First-principles data

With r²SCAN, we obtain for UAuC2 [P4/nmm] (remark: doubtful) a mean atomic volume of 15.8 Å³/atom.
With GGA-PBEsol, we obtain for CuSbS [Pmn2₁] a mean atomic volume of 19.0 Å³/atom.
When unstrained Si (Fd-3m) is measured, the volume is 20.02 Å³/atom (298 K, diffraction). Calculations on hexagonal diamond elemental silicon [P6₃/mmc] (-1.2% (112̄0) biaxial strain) with PET-OMat-S (machine-learned potential) yield a mean atomic volume of 20.1 Å³/atom.
With r²SCAN, we obtain for AgAu6In2 [C2/m] a mean atomic volume of 18.3 Å³/atom.
Measurements on CaNb2O6 (Pbcn) find a volume of 12.41 Å³/atom (diffraction). With MACE-MPA-0 (machine-learned potential), we obtain for fersmite (calcium metaniobate) a mean atomic volume of 13.2 Å³/atom.
With r²SCAN, we obtain for CaGaSn [P6₃/mmc] a mean atomic volume of 25.6 Å³/atom.
With r²SCAN, we obtain for CoCu6 [R-3] a mean atomic volume of 11.5 Å³/atom.
Calculations on Ag₉Cu [C2/m] (pressure: 4 GPa) with GFN1-xTB (tight binding) yield a mean atomic volume of 17.8 Å³/atom.
With HSE, we obtain for CaCu2O3 [Pmmn] (-1.5% uniaxial strain along [100]) a mean atomic volume of 12.3 Å³/atom.
Calculations on Zr3Co4Ge4 [Immm] with r²SCAN yield a mean atomic volume of 14.8 Å³/atom.
In the lab, unstrained AgCNS (Pnnm) shows a volume of 20.16 Å³/atom (diffraction). With PET-OMat-S (machine-learned potential), we obtain for orthorhombic AgCNS [Pnnm] (+3% biaxial strain in the (001) plane) a mean atomic volume of 22.8 Å³/atom.
With GGA-PBEsol, we obtain for Mg₂SnSe₄ [Fd3̄m] (+1.6% (001) biaxial strain) a mean atomic volume of 24.8 Å³/atom.
With GGA-PBEsol, we obtain for CaIr2Sn7 [I4/mmm] a mean atomic volume of 23.0 Å³/atom.
Calculations on CaCuAsF [P4/nmm] (under uniaxial strain of -1% in the [100] direction) with HSE yield a mean atomic volume of 16.6 Å³/atom.
With rev-vdW-DF2, we obtain for Ni₂Al₃ [I4/mmm] a mean atomic volume of 12.7 Å³/atom.
When InTe (Fm-3m) is measured, the volume is 29.22 Å³/atom (diffraction). Calculations on indium(II) telluride-I with BEEF-vdW yield a mean atomic volume of 35.3 Å³/atom.
Calculations on Ti₅MoFe₆ [Immm] (under uniaxial strain of +2.4% in the [100] direction) with EAM (force field) yield a mean atomic volume of 14.1 Å³/atom.
With r²SCAN, we obtain for Ti₄NiRh [P4/mmm] (-1% (001) biaxial strain) a mean atomic volume of 14.8 Å³/atom.
Calculations on BaNiGe2 [Cmcm] with GGA-PBEsol yield a mean atomic volume of 21.0 Å³/atom.
Measurements on Zn2V2O7 (C2/m) at ambient pressure find a volume of 12.71 Å³/atom (diffraction). Calculations on alpha-zinc pyrovanadate (pressure: 4.5 GPa) with PET-OMAD-S (machine-learned potential) yield a mean atomic volume of 11.5 Å³/atom.
Calculations on Bi2OS2 [P4/nmm] (-1.5% biaxial strain in the (001) plane) with HSE06+D3 yield a mean atomic volume of 21.2 Å³/atom.
Calculations on Ti3Mo5 [P4/mmm] (+2.4% biaxial strain in the (110) plane) with HSE03 yield a mean atomic volume of 15.8 Å³/atom.
With r²SCAN, we obtain for Ta2WMo6 [C2/m] a mean atomic volume of 16.1 Å³/atom.
Calculations on Ti₃GaC [Pm3̄m] (-1.5% (001) biaxial strain) with PET-OMat-S (machine-learned potential) yield a mean atomic volume of 14.1 Å³/atom.
Calculations on La₂Cu₆In [P3̄m1] with GGA-PBEsol yield a mean atomic volume of 17.7 Å³/atom.
With r²SCAN, we obtain for BaSr₂CaS₄ [Cmmm] (-2% (001) biaxial strain) a mean atomic volume of 27.1 Å³/atom.
With rVV10, we obtain for CSe₂ (carbon diselenide) [C2/c] a mean atomic volume of 28.4 Å³/atom.
With SCAN+rVV10, we obtain for Au2GaAsSe4 [I-4] a mean atomic volume of 25.2 Å³/atom.
Calculations on TaMoNiAl9 [R3] (at 10 GPa) with GGA-PBEsol yield a mean atomic volume of 14.1 Å³/atom.
With LDA, we obtain for Ru2Mo2Si3Ge [P4mm] a mean atomic volume of 13.1 Å³/atom.
Calculations on V4PbC2As [P-6m2] with r²SCAN yield a mean atomic volume of 12.9 Å³/atom.
With rMS-RPBEl, we obtain for NiAgAu2In2 [P3m1] a mean atomic volume of 17.6 Å³/atom.